Calculated properties

crystal; symmetry; system; theory; remark; highest optical phonon frequency at Γ [cm-1]; experiment
Al5P4As; I-4; -; DFT-PBEsol; without LO-TO splitting; 430; -
PtCuAl₃; P3m1, no. 156; under biaxial strain of +2% in the (0001) plane, other dimensions fixed; PET-OMAD-S (machine-learned potential); without LO-TO splitting; 350; -
Cs2NaCuO2; C2/m; -; DFT-PBEsol; without LO-TO splitting; 614; -
fluorite-type PtGa₂; -; -; MACE-MPA-0 (machine-learned potential); without LO-TO splitting; 155; -
Hg2SeTe; P-4m2; -4.5% uniaxial strain along [001]; Stillinger-Weber (force field); without LO-TO splitting; 205; -
CdZnSe2; P-4m2; -; DFT-PBEsol; without LO-TO splitting; 202; -
Sn₂Ge₃Si₃; P3m1, no. 156; -; GFN1-xTB (tight binding); without LO-TO splitting; 413; -
Al₃Co; Imm2, no. 44; -; MACE-MPA-0 (machine-learned potential); without LO-TO splitting; 361; -
InBC; P6̄m2, no. 187; -; DFT (LDA); without LO-TO splitting; 1004; -
L12 AuCu3; Pm-3m; +2% uniaxial strain along [001]; CHGNet 0.3.0 (machine-learned potential); without LO-TO splitting; 184; -
MoSSe; -; isolated sheet, ε_biax = +2% in plane; PET-OMat-S (machine-learned potential); without LO-TO splitting; 423; -
SnGeO₄; Cmmm, no. 65; under biaxial strain of +3% in the (001) plane, other dimensions fixed; SevenNet-l3i5 (machine-learned potential); without LO-TO splitting; 688; -
L10 iron palladium; -; -; EAM (force field); without LO-TO splitting; 243; -
calcium zirconium trioxide; P3m1, no. 156; (0001) in-plane biaxial strain of -2%; rigid-ion Morse (force field); without LO-TO splitting; 837; -
KBeSb; P6₃mc, no. 186; -; DFT-PBEsol; without LO-TO splitting; 498; -
Na₄AsBr; I4/mmm, no. 139; -; DFT-PBE; without LO-TO splitting; 194; -
HfSSe; C2/m, no. 12; P = 3 GPa; PET-MAD-S 1.6+D3(BJ) (machine-learned potential); without LO-TO splitting; 315; -
Pt₂Ni₂GeSi₃; Pm, no. 6; -; SevenNet-0 (machine-learned potential); without LO-TO splitting; 344; -
nickel monosilicide; Pmmn, no. 59; -3% uniaxial strain parallel to [001]; DFT-r2SCAN; without LO-TO splitting; 474; NiSi (Pnma): highest zone-centre phonon 398 cm⁻¹ (film, Raman scattering at room temperature)
antifluorite dirubidium sulfide; -; -; DFT-r2SCAN; without LO-TO splitting; 148; -
AlGa₃P₄; P4̄3m, no. 215; (001) in-plane biaxial strain of -2.4%; DFT-PBEsol; without LO-TO splitting; 450; -
ZrWC₂; R3̄m, no. 166; -; DFT (LDA); without LO-TO splitting; 686; -
InCuAl₂O₄; P6̄m2, no. 187; in the InCuGa₂O₄ lattice; DFT-PBE; without LO-TO splitting; 663; -
K3Ta2NbO9; P4/mmm; -; DFT-PBEsol; without LO-TO splitting; 827; -